[PET-OMAD-S (machine-learned potential)] TiCuAl₆ [P4/mmm, No. 123]: volume per atom = 15.1 Å³ per atom
[SG4] TaTiN₂ [P321, No. 150]: volume per atom = 10.7 Å³ per atom
[optB88-vdW] alpha-SnS, P = 1 GPa: volume per atom = 24.4 Å³ per atom; vs experimental value: SnS (Pnma) at ambient pressure: volume 24.19 Å³/atom (diffraction)
[PET-OMAD-S (machine-learned potential)] tetragonal SrCuO₂, +0.8% (001) biaxial strain: volume per atom = 13.1 Å³ per atom
[LDA] Ag3Cd2BiO6 [C2/m], -3% biaxial strain in the (010) plane: volume per atom = 14.9 Å³ per atom
[PET-OMAD-S (machine-learned potential)] ScZrRhCu [F-43m, No. 216], P = 12 GPa: volume per atom = 15.5 Å³ per atom
[r²SCAN] NaBHfO₄ [I-4, No. 82]: volume per atom = 13.6 Å³ per atom
[GGA-PBEsol] MgHgSn2As3P [P1]: volume per atom = 27.0 Å³ per atom
[MACE-MPA-0 (machine-learned potential)] Mo₃Al₂GaSb₃ [Fmm2, No. 42]: volume per atom = 17.3 Å³ per atom
[PET-OMat-S (machine-learned potential)] D022 NbNi₃, -1% uniaxial deformation along [001]: volume per atom = 12.4 Å³ per atom; vs experimental value: unstrained NbNi3 (I4/mmm): volume 12.14 Å³/atom (diffraction)
[PET-OMat-S (machine-learned potential)] Ta5Co [P2/m]: volume per atom = 17.0 Å³ per atom
[WC] RbLiHgF6 [P312]: volume per atom = 17.7 Å³ per atom
[MACE-MPA-0 (machine-learned potential)] Ir₂CoNi [C2/m, No. 12], +0.75% uniaxial deformation along [100]: volume per atom = 13.0 Å³ per atom
[r²SCAN+rVV10] TaNi₅ [F-43m, No. 216]: volume per atom = 11.4 Å³ per atom
[r²SCAN] Pb₂Sn₂SeSTe₂ [P2/m, No. 10]: volume per atom = 30.2 Å³ per atom
[r²SCAN+SOC] TiTaCu [P4/nmm, No. 129], P = 3 GPa: volume per atom = 15.2 Å³ per atom
[GAM] TaVC [P31m, No. 157]: volume per atom = 12.2 Å³ per atom
[HISS] MgHg₂BeTe₄ [P-4m2, No. 115]: volume per atom = 30.9 Å³ per atom
[r²SCAN+SOC] Ca₂Ga₃Al [Cm, No. 8]: volume per atom = 21.3 Å³ per atom
[GGA-PBEsol] Sr₂BeAs₂ [Cmc2₁, No. 36]: volume per atom = 25.7 Å³ per atom
[HISS] Ga₃B₄P₇ [I-4m2, No. 119]: volume per atom = 14.8 Å³ per atom
[HSE06] KHCl₂ [R-3m, No. 166]: volume per atom = 31.5 Å³ per atom
[BEEF-vdW] CoNiF₂Br₂ [Pm, No. 6]: volume per atom = 20.1 Å³ per atom
[MS1] NbRuSi [P-6m2, No. 187], +3% (10-10) biaxial strain: volume per atom = 15.2 Å³ per atom
[r²SCAN] YPdAu₄ [R3m, No. 160]: volume per atom = 18.9 Å³ per atom
[PET-OMat-S (machine-learned potential)] Ag₂AuIn [P4/mmm, No. 123]: volume per atom = 19.0 Å³ per atom
[r²SCAN] Ga₄NP₂As [P-4m2, No. 115]: volume per atom = 18.3 Å³ per atom
[PET-OMat-S (machine-learned potential)] MnP-type PtGe [Pnma, No. 62], +1.5% (001) biaxial strain: volume per atom = 17.0 Å³ per atom; vs experimental value: unstrained PtGe (Pnma): volume 16.08 Å³/atom (diffraction)
[GGA-PBEsol] Pt2Mo-type MoNi₂, -4.5% (001) biaxial strain: volume per atom = 11.3 Å³ per atom
[GGA-PBEsol] In₂Ga₃NAs₄ [R3m, No. 160], +1% (0001) biaxial strain: volume per atom = 22.5 Å³ per atom
[GGA-PBEsol] Nb₂V₃Ni [R-3m, No. 166]: volume per atom = 14.2 Å³ per atom
[LDA] D019 MoIr₃: volume per atom = 14.0 Å³ per atom; vs experimental value: volume 14.29 Å³/atom (diffraction)